Computed values

Formula, Space group, Case, Functional, Remark, Result, experiment
VO2F·H2O, P1, -, r²SCAN+rVV10, -, bulk elastic modulus 34 GPa, -
Zn2Ca4As2Te3, No. 164, -, HSE06 hybrid DFT, -, volume 27.0 Å^3/atom, -
AlB2-type TiB2, -, -, DFT (PBEsol), -, crystal density 4.60 g/cm3; energy relative to competing phases -266 meV atom⁻¹; density of states at the Fermi level 0.13 per eV per atom, density = 4.5 g/cm³ (pore-free)
Be2SiC2, No. 137, -, r2SCAN meta-GGA, -, shear modulus μ 204 GPa; Young's modulus 456 GPa, -
Sr6MgHf(BO3)6, R-3, -, "r²SCAN+U ΔSCF, scaled to measurement", -, "estimated E_abs (Ce³⁺, lowest 4f→5d) 4.06 eV", -
Al3LiNaSbTe4, No. 1, -, r²SCAN+rVV10, -, volume 31.1 Å^3/atom, -
Ti2V2Mo6ZnGe3C8, Aem2, "(100) surface, slab: large", r2SCAN meta-GGA, -, Ead of F using r²SCAN -0.31 eV, -
NaZr2B5, R-3m, -, r²SCAN+rVV10, -, volume 11.7 Å^3/atom, -
YInSe2, R-3m, -, r²SCAN+rVV10, -, computed E_gap 0.89 eV, -
Ni27CsGe9Te18, No. 160, -, r²SCAN+rVV10, -, shear modulus μ 10 GPa; Young's modulus 26 GPa, -
ScSbO4, P21/c, -, r²SCAN+rVV10, -, net spin moment 0.00 μB per atom, -
Cd5Hg5Se4S6, No. 3, -, r²SCAN+rVV10, -, crystal density 6.47 g/cm3; energy relative to competing phases 39 meV atom⁻¹; cohesive energy 2.46 eV atom⁻¹, -
Sc2ON, No. 194, -, r2SCAN meta-GGA, -, bulk elastic modulus 193 GPa, -
YN, No. 216, -, r2SCAN meta-GGA, -, volume 18.3 Å^3/atom, YN (Fm-3m): volume = 14.65 Å³/atom (diffraction)
Ta3Sm2NdO12, No. 15, "U: 5, valence: 3, element: Sm", "r²SCAN+U, with Sm³⁺ and U = 5 eV", with that U on Sm alone, highest filled 4f level in r2SCAN+U -2.7 eV; position of the lowest unoccupied 4f level (r2SCAN+U) 3.3 eV, -
Sn16NiMg15P32, No. 81, -, r²SCANh, -, volume 24.7 Å^3/atom, -
IrNi5Te4, No. 6, -, r2SCAN meta-GGA, -, net spin moment 0.00 μB per atom, -
Ca39RuO40, P4/m, -, r2SCAN meta-GGA, -, volume 13.6 Å^3/atom, -
WSnNaRb4O3F9, No. 160, -, r2SCAN meta-GGA, -, net spin moment 0.00 μB per atom, -
chrysoberyl (Al2BeO4), -, -, r2SCAN meta-GGA, -, high-frequency dielectric constant ε∞ 2.99; lowest zone-center optical phonon frequency 161 1/cm; highest Γ-point phonon frequency including LO–TO splitting 1099 1/cm, -
ZrMg3Li2O6, No. 12, -, HSE06 hybrid DFT, -, ΔEf -2.81 eV atom⁻¹, -
Ga6Cu6Te5Se7, No. 1, -, r²SCAN+rVV10, -, volume 23.7 Å^3/atom, -
Cu2Ga4N2H6Se7, No. 44, -, rev-vdW-DF2, -, crystal density 4.43 g/cm3; energy relative to competing phases 30 meV atom⁻¹, -
N4H16KMgZn6In2F21, No. 5, -, r2SCAN meta-GGA, -, hole polaron level depth (ε_pol − E_VBM) 3.07 eV; energy gain upon hole self-trapping 1.46 eV, -
TaSr2O4Cl, No. 57, -, r2SCAN meta-GGA, -, net spin moment 0.00 μB per atom, -
(012)-oriented NiTeSe surface, No. 31, -, r²SCAN+D4, -, surface formation energy 0.47 J/m², -
MoW18NS34, No. 156, -, HSE06 hybrid DFT, -, computed E_gap 1.04 eV, -
Ba4As3, No. 220, -, DFT (PBEsol), -, bulk elastic modulus 34 GPa, -
BiTi8O7, Cmmm, -, r2SCAN meta-GGA, -, bulk elastic modulus 165 GPa, -
Hf4Se7S, No. 156, -, r²SCAN+rVV10, -, shear modulus μ 25 GPa; Young's modulus 61 GPa, -
Al4Au5Ir9Mn8, No. 65, -, r2SCAN meta-GGA, -, ΔEf -0.56 eV atom⁻¹, -
Y2N, No. 166, -, r2SCAN meta-GGA, -, ΔEf -1.23 eV atom⁻¹, -